Calculated properties

ordered Sn₀.₅Si₀.₅O₂ in Cmmm, no. 65 / PET-OMat-S+D3(BJ) (machine-learned potential) / volume 10.1 Å³ per atom
HfCoNiSi2 in I-4m2, -1.6% biaxial strain in the (001) plane / r²SCAN / volume 12.9 Å³ per atom
Ba₃WS₆ in Fm3̄m, no. 225, under 3 GPa pressure / PET-MAD-S 1.6 (machine-learned potential) / volume 27.6 Å³ per atom
MgZnF4 in P-421m / PET-OMat-S (machine-learned potential) / volume 11.8 Å³ per atom
aluminium antimonide / LDA / volume 28.8 Å³ per atom [lab value: volume 28.86 Å³/atom (diffraction)]
2H delafossite copper aluminum dioxide, under 15 GPa pressure / rigid-ion Morse (force field) / volume 9.1 Å³ per atom [lab value: CuAlO2 (P63/mmc) at ambient pressure: volume 9.99 Å³/atom (diffraction)]
PtHg₂ in P4/mmm, no. 123, uniaxial strain ∥ [110]: +1.5% / PET-MAD-S 1.6 (machine-learned potential) / volume 22.4 Å³ per atom [lab value: unstrained PtHg2 (P4/mmm): volume 21.33 Å³/atom (diffraction)]
KScHg₂F₈ in Cm, no. 8 / WC / volume 20.5 Å³ per atom
HfWMo2N4 in P3m1, at 5 GPa / PBEsol / volume 10.1 Å³ per atom
CrPtTe₄ in P2/m, no. 10, under 8 GPa pressure / rev-vdW-DF2 / volume 22.8 Å³ per atom
tetragonal CuMnAs / PBE / volume 14.5 Å³ per atom
ordered Cd₀.₅Zn₀.₅S in P4̄m2, no. 115 / PBE / volume 23.0 Å³ per atom
LaSb₂FeO₆ in R3, no. 146, under 7.5 GPa pressure / PBEsol / volume 13.0 Å³ per atom
ordered Cd₀.₅Zn₀.₅PS₃ in C2, no. 5, -1% equibiaxial strain in (001) / PBE+D3(BJ) / volume 20.1 Å³ per atom
cubic hafnium vanadate in Pa3̄, no. 205, +1.6% equibiaxial strain in (111) / PET-OMat-S (machine-learned potential) / volume 18.4 Å³ per atom [lab value: unstrained HfV2O7 (Pa-3): volume 16.77 Å³/atom (diffraction)]
ordered Cd₀.₃₇₅Zn₀.₆₂₅ in Pmm2, no. 25 / PBEsol / volume 16.9 Å³ per atom